Calculated properties

## ZrRhNiIn (F-43m), Ga substituting for In, 1 in 8
r²SCAN results
unit cell dimension a: 6.369 Å
⟨d⟩ from the doped site to its 8 NNs: 2.670 Å
ΔV$_{atom}$/V$_{atom}$: -1.054 %

## As$_{2}$BaMgSn (#36)
GGA-PBEsol results
unit cell dimension a: 4.530 Å
b lattice parameter: 16.92 Å
unit-cell edge length c: 7.152 Å
crystallographic density D$_{x}$: 5.212 g cm⁻³
mean nearest-neighbor separation: 2.824 Å
shortest nearest-neighbor distance: 2.661 Å

## Ga$_{7}$Te$_{10}$ (#155), $\mathrm{Cu_{Te}}$ center (site 1 of 5), substituted fraction x = 1/20
GGA-PBEsol results
unit cell dimension a: 13.96 Å
unit-cell edge length c: 17.42 Å
⟨d⟩ from the doped site to its 3 NNs: 2.501 Å
ΔV$_{atom}$/V$_{atom}$: -6.345 %

## CuO$_{6}$Pd$_{3}$ (#146)
r²SCAN results
unit cell dimension a: 5.169 Å
unit-cell edge length c: 14.05 Å

## CrTi (#194), $\mathrm{Fe_{Cr}}$ center, substituted fraction x = 1/18
r²SCAN results
unit cell dimension a: 4.860 Å
unit-cell edge length c: 8.250 Å
⟨d⟩ from the doped site to its 6 NNs: 2.453 Å
ΔV$_{atom}$/V$_{atom}$: -0.372 %

## Ag$_{3}$Al$_{6}$Zn (#164)
r²SCAN results
unit cell dimension a: 2.928 Å
unit-cell edge length c: 21.84 Å

## HfPdSi (#62)
r²SCAN results
unit cell dimension a: 6.576 Å
b lattice parameter: 3.865 Å
unit-cell edge length c: 7.565 Å
measured: a = 6.57, b = 3.874, c = 7.565 Å (diffraction, on the paper's own axes)

## BiHf$_{4}$In (#65)
r²SCAN results
unit cell dimension a: 5.208 Å
b lattice parameter: 9.826 Å
unit-cell edge length c: 5.195 Å
crystallographic density D$_{x}$: 12.96 g cm⁻³
mean nearest-neighbor separation: 3.063 Å
average bond length from Hf to its 14 closest atoms: 3.276 Å

## AlRhU (#189)
GGA-PBEsol results
unit cell dimension a: 6.709 Å
unit-cell edge length c: 4.135 Å
measured: a = 6.97 Å (295 K)

## BaPd2P2 (Cmme), Ni substituting for Pd (4-fold site), 1 in 12
GGA-PBEsol results
unit cell dimension a: 6.135 Å
b lattice parameter: 6.129 Å
unit-cell edge length c: 9.824 Å
⟨d⟩ from the doped site to its 4 NNs: 2.361 Å
ΔV$_{atom}$/V$_{atom}$: -0.866 %

## Ir$_{3}$MoO$_{8}$ (#148)
r²SCAN results
unit cell dimension a: 6.953 Å
unit-cell edge length c: 8.522 Å

## AuV$_{8}$ (#139)
r²SCAN results
unit cell dimension a: 8.923 Å
unit-cell edge length c: 3.086 Å
crystallographic density D$_{x}$: 8.170 g cm⁻³
mean nearest-neighbor separation: 2.538 Å
shortest nearest-neighbor distance: 2.452 Å

## AuGe$_{2}$Zr$_{2}$ (#127)
r²SCAN results
unit cell dimension a: 6.867 Å
unit-cell edge length c: 3.904 Å
crystallographic density D$_{x}$: 9.466 g cm⁻³
mean nearest-neighbor separation: 2.613 Å
shortest nearest-neighbor distance: 2.458 Å

## Au6Sn2Bi (C2/c)
r²SCAN results
unit cell dimension a: 11.59 Å
b lattice parameter: 9.532 Å
unit-cell edge length c: 7.700 Å
crystallographic density D$_{x}$: 13.65 g cm⁻³
mean nearest-neighbor separation: 2.777 Å
angle between the a and c axes of the conventional cell: 111.4 degrees

## NiAs-type magnesium telluride (#194)
HSE results
unit cell dimension a: 4.198 Å
unit-cell edge length c: 6.838 Å

## AgScSe$_{4}$Sn$_{2}$ (#10), $\mathrm{Mn_{Ag}}$ center, substituted fraction x = 1/4
r²SCAN results
unit cell dimension a: 7.059 Å
b lattice parameter: 4.066 Å
unit-cell edge length c: 7.206 Å
⟨d⟩ from the doped site to its 6 NNs: 2.749 Å
ΔV$_{atom}$/V$_{atom}$: -0.237 %

## In$_{3}$PtSc$_{4}$ (#123)
r²SCAN results
unit cell dimension a: 3.254 Å
unit-cell edge length c: 16.03 Å
crystallographic density D$_{x}$: 7.038 g cm⁻³
mean nearest-neighbor separation: 3.008 Å
shortest nearest-neighbor distance: 2.827 Å

## CaCu8As4 (I4/m)
r²SCAN results
unit cell dimension a: 10.27 Å
unit-cell edge length c: 3.832 Å

## Cd$_{3}$SSe$_{3}$Zn (#156)
r²SCAN results
unit cell dimension a: 4.192 Å
unit-cell edge length c: 13.90 Å

## Sr8AuP5 (I-4), O substituting for P (site 2 of 2), 1 in 10
r²SCAN results
unit cell dimension a: 9.363 Å
unit-cell edge length c: 9.292 Å
ΔV$_{atom}$/V$_{atom}$: 0.725 %

## Li$_{2}$S$_{4}$SiZn (#5)
GGA-PBEsol results
unit cell dimension a: 7.825 Å
b lattice parameter: 9.957 Å
unit-cell edge length c: 5.534 Å
crystallographic density D$_{x}$: 2.566 g cm⁻³
mean nearest-neighbor separation: 2.230 Å
average bond length from Si to its 4 closest atoms: 2.135 Å

## Co2AlSi2 (P-3m1), Be substituting for Si, 25% Be
r²SCAN results
unit cell dimension a: 3.880 Å
unit-cell edge length c: 4.548 Å
⟨d⟩ from the doped site to its 11 NNs: 2.501 Å
ΔV$_{atom}$/V$_{atom}$: -1.464 %

## stannite CZTS, $\mathrm{Fe_{Sn}}$ center, substituted fraction x = 1/4
r²SCAN results
unit cell dimension a: 5.366 Å
unit-cell edge length c: 10.80 Å
⟨d⟩ from the doped site to its 4 NNs: 2.284 Å
ΔV$_{atom}$/V$_{atom}$: -1.872 %

## C$_{3}$NNb$_{2}$Ti$_{2}$ (#166), $\mathrm{Mn_{Ti}}$ center, substituted fraction x = 1/8
r²SCAN results
unit cell dimension a: 3.095 Å
unit-cell edge length c: 30.29 Å
⟨d⟩ from the doped site to its 6 NNs: 2.163 Å
ΔV$_{atom}$/V$_{atom}$: -0.831 %